Calculated properties

1. lead hafnate (PbHfO₃) (Amm2), on the lattice of PbTiO3: PBEsol+U conduction-band effective mass 0.29 m_0
2. Ca2SeF2 (P-3m1), on the lattice of Ca2SF2: HSE06 hybrid DFT conduction-band effective mass 0.59 m_0
3. zinc-blende ZnTe: SG4 conduction-band effective mass 0.09 m_0; vs lab value: electron mass 0.13 m_e
4. C₄Cl₆Ge₂O₄Ru (P2₁/c): r2SCAN+D3(BJ) (remark: doubtful) conduction-band effective mass 4.50 m_0
5. In₂PbMgCl₆ (R3̄): r2SCAN meta-GGA conduction-band effective mass 0.66 m_0
6. Rb₂Ag₂HfSe₄ (C222): rMS-RPBEl conduction-band effective mass 0.36 m_0
7. C₂₂H₁₄N₂O₂S (C2/c), -0.8% biaxial strain in the (100) plane: r2SCAN+D4 (remark: doubtful) conduction-band effective mass 3.70 m_0
8. Zr₂PtNiSi₂ (R3m): DFT-LDA conduction-band effective mass 1.48 m_0
9. B₂S₂O₉ (C2), +1.5% biaxial strain in the (001) plane, other dimensions held: mTASK conduction-band effective mass 0.97 m_0
10. Sr₄Zr₃O₁₀ (I4/mmm), +2% uniaxial strain along [100]: DFT (PBEsol) conduction-band effective mass 0.51 m_0
11. CCl₃F₃Si (C2/m), at 1 GPa: r2SCAN+D3(BJ) conduction-band effective mass 2.04 m_0
12. Mg₂YSbO₆ (R3), +1.2% shear strain between [0001] and [1-100]: DFT (PBEsol) conduction-band effective mass 0.43 m_0